DFT results

When ZnSnF₆ in Pm (biaxially strained by -4.5% in the (100) plane, cell otherwise fixed) is calculated with PBE0@PBE, the calculated min. direct gap is 5.086 eV. We ran PBEsol on La5YO9 in Cm (-3.6% biaxial strain in the (010) plane, other dimensions held) and found that its calculated min. direct gap is 3.869 eV. When Ga5Al3Se8 in P3m1 is calculated with HSE06@PBE, the calculated min. direct gap is 1.997 eV. When Mg2Pb3S4Se in Imm2 (+2.25% shear strain between [001] and [100]) is calculated with BLYP+D3(BJ), the calculated min. direct gap is 1.264 eV. We ran HSE06@PBE on Mg₂CdHgTe₄ in Cm (biaxially strained by +2% in the (010) plane) and found that its calculated min. direct gap is 1.428 eV. When CuTaS₃ in Pnma (biaxially strained by -1.2% in the (001) plane) is calculated with PBE0 (remark: doubtful: the step to a band edge, which was taken from another method's bands, may not hold here), the calculated min. direct gap is 1.771 eV. Experimentally, unstrained CuTaS3 (Pnma) has a band gap of 1.24 eV (photoluminescence). When Pb₂InNbO₆ in Amm2 (biaxially strained by -2% in the (100) plane) is calculated with HSE06, the calculated min. direct gap is 4.076 eV. When Ge₃Si₅ in Cm (external pressure of 4 GPa) is calculated with HSE06@PBE, the calculated min. direct gap is 1.070 eV. When ZrCl₄ in P2/c is calculated with r2SCAN, the calculated min. direct gap is 4.046 eV. We ran GFN1-xTB (tight binding) on TiMoS3Se in P3m1 (-1.5% uniaxial strain along [11-20], other dimensions held) (remark: doubtful: it relaxed to a cell whose proportions differ from the given one's by over 8%) and found that its calculated min. direct gap is 0.655 eV. When ScBN₂ in P3m1 is calculated with r2SCAN, the calculated min. direct gap is 2.333 eV. We ran GW (G0W0 from LDA) on KNaSe in F4̄3m (keeping the RbNaSe lattice) and found that its calculated min. direct gap is 3.046 eV. When 2H-WSe₂ (-3.6% axial strain in the [0001] direction) is calculated with r2SCAN, the calculated min. direct gap is 1.595 eV. Experimentally, unstrained WSe2 (2H, P63/mmc) has a smallest direct gap of 1.71 eV (77 K, A exciton transition energy, exciton binding not added). We ran PW91 on SiGe in Pmma and found that its calculated min. direct gap is 0.468 eV. When Sn3GeO8 in I-42m is calculated with HSE03, the calculated min. direct gap is 2.534 eV. When InGaAl₂P₄ in P3m1 is calculated with r2SCAN, the calculated min. direct gap is 1.532 eV. We ran HSE06 on GaTe in R3m and found that its calculated min. direct gap is 1.090 eV. Experimentally, GaTe (P63/mmc) has a smallest direct gap of 1.45 eV (film, optical transmission). When Sn₃S₅Se in P3m1 (biaxially strained by +1.5% in the (0001) plane) is calculated with LDA, the calculated min. direct gap is 0.904 eV. We ran PBEsol on MgCd2S3 in P3m1 and found that its calculated min. direct gap is 1.371 eV. When HfSnS₂Se₂ in P3m1 (-1.5% axial strain in the [112̄0] direction) is calculated with GW (G0W0 from PBE), the calculated min. direct gap is 2.041 eV. When chalcopyrite AgAlSe₂ is calculated with HSE06@PBE, the calculated min. direct gap is 2.260 eV. Experiment gives AgAlSe2 (I-42d) a band gap of 2.55 eV (chalcopyrite). We ran HSE06@PBE on HfWO₅ in Pmn2₁ (biaxially strained by +2% in the (100) plane) and found that its calculated min. direct gap is 2.748 eV. We ran PBEsol on K₂BiSbO₆ in R3 (biaxially strained by -3% in the (101̄0) plane) and found that its calculated min. direct gap is 1.563 eV. We ran HSEsol on GeBi₂Sb₂S₇ in P3m1 and found that its calculated min. direct gap is 0.920 eV.